Calculated properties

SnCuO2 (Cm, No. 8), two-dimensional crystal, 2 layers | r²SCAN+rVV10 | theoretical band gap 0.00 eV
BP (P63/mmc), sheet, 2 layers | DFT-HSE06 | theoretical smallest valence-to-conduction band gap at the same k-point 0.823 eV [observed: BP (F-43m): smallest direct gap = 4.25 eV (film, photo- and electroreflectance)]
Sr2NCl (R-3m), C substituting for N, under +1% of biaxial strain in the (0001) plane, 1 in 7 | r²SCAN+D3(BJ) (remark: doubtful) | theoretical largest eigenvalue gap in the neighborhood of the Fermi level 0.739 eV
C16 Al2Cu(100) slab, 15.2 Å film | DFT (LDA) (remark: doubtful: it includes the strain energy of another functional's geometry) | surface energy 1.53 J/m²
Ti2IrPtSi4 (Pm, No. 6), point defect Hf_Ti (site 2 of 2), 1 in 8 | DFT-PBEsol | cell length a 4.664 Å | cell parameter along the b axis 3.822 Å | c-axis lattice parameter 6.434 Å | average of the 7 shortest interatomic distances from the doping site 2.640 Å | per-atom volume change ΔV/V0 1.081 %
AgGaO2(11-20) slab (P3m1, No. 156), 4.6 Å film | DFT (LDA) | E_vac − E_CBM 5.26 eV
PtCu6(100) slab (C2/m, No. 12), 8.6 Å film | DFT-PBE | N(E) within ~0.2 eV of EF 0.369 states/eV per atom
ordered Zr0.5Ti0.5O2(100) slab (Pmn21, No. 31), 7.8 Å film | optB88-vdW | valence band maximum below the vacuum level 7.58 eV